PBE+D3(BJ) run on Ge2P2Te, freestanding sheet, parallel-stacked bilayer, P on top of Ge finished: lattice parameter a = 3.597 angstrom, average nearest-neighbor distance = 2.427 angstrom, vertical distance between the top and bottom atoms = 18.21 angstrom, spacing d between monolayer centers in the bilayer = 10.48 angstrom
r2SCAN+D3(BJ) run on Ga2TeSe, sheet, two layers, parallel, Te over a hollow (remark: doubtful) finished: conduction band minimum below the vacuum level = 4.3 eV
DFT (LDA) run on FeCoPdNi intermetallic (Pmmm) finished: net magnetic moment μ = 1.3 μ_B/atom [observed: FeCoPdNi (alloy, Fm-3m): saturation moment per atom 1.453 μB (50 K, isothermal magnetization)]
DFT (LDA) run on CrPCl, freestanding sheet, double layer, interlayer rotation 180°, P at the Cl top site (remark: doubtful) finished: vacuum work function = 6.3 eV
SevenNet-l3i5 (machine-learned potential) run on Na6ZnAlSn intermetallic (Cm), 1:1 superlattice finished: modulus of rigidity (Hill average) = 4.39 GPa, E_VRH = 12.11 GPa, maximum zone-centre phonon frequency ω_max of the modelled cell = 268.8 cm⁻¹, νH = 0.380, longitudinal wave velocity of the polycrystalline aggregate = 3.161 km s⁻¹, isotropic aggregate VS = 1.390 km s⁻¹
MACE-MPA-0 (machine-learned potential) run on ordered KCl0.5I0.25Br0.25 (P2/m), 3:3 superlattice finished: volume = 37 A^3/atom
vdW-DF-cx run on TiSSe, freestanding sheet, parallel-stacked bilayer, Se on top of Ti finished: near-Fermi-level density of states (DOS, window half-width ≈ 0.2 eV) = 0.248 states/eV per atom, interlayer binding energy of the bilayer = 0.339 J/m2
HSE03 run on GeSSe, sheet, two layers, turned 180°, Se over Se (remark: doubtful) finished: conduction band minimum below the vacuum level = 5.9 eV
SevenNet-l3i5+D3(BJ) (machine-learned potential) run on InGaO3 II finished: volume = 12 A^3/atom [observed: volume 11.42 Å³/atom (diffraction)]
DFT-PBEsol run on CuPt-ordered GaP0.5As0.5 (remark: doubtful) finished: average high-frequency dielectric constant = 12.05, n_avg (long-wavelength limit, mean over directions) = 3.472
PET-MAD-S 1.6 (machine-learned potential) run on TiTaWVC2 (Pm), 2:2 superlattice finished: E_form = -0.6 eV atom⁻¹
PET-OMAD-S (machine-learned potential) run on MoW3 (R-3m) finished: E_form = 0.0 eV atom⁻¹
DFT (r2SCAN) run on HgGeSe2, freestanding sheet, double layer, interlayer rotation 180°, Se–Se eclipsed across the interface (remark: doubtful) finished: valence band maximum below the vacuum level = 5.8 eV
DFT (LDA) run on indium telluride InTe, freestanding sheet finished: theoretical smallest direct gap = 1.799 eV
DFT (r2SCAN) run on TiGaAl2Sb2As2 (Pmm2), 4:4 superlattice finished: net magnetic moment μ = 0.1 μ_B/atom
PET-OMat-S (machine-learned potential) run on MnFeCo2Pt2Ni2 (Pmmm), 2:2 superlattice finished: volume = 12 A^3/atom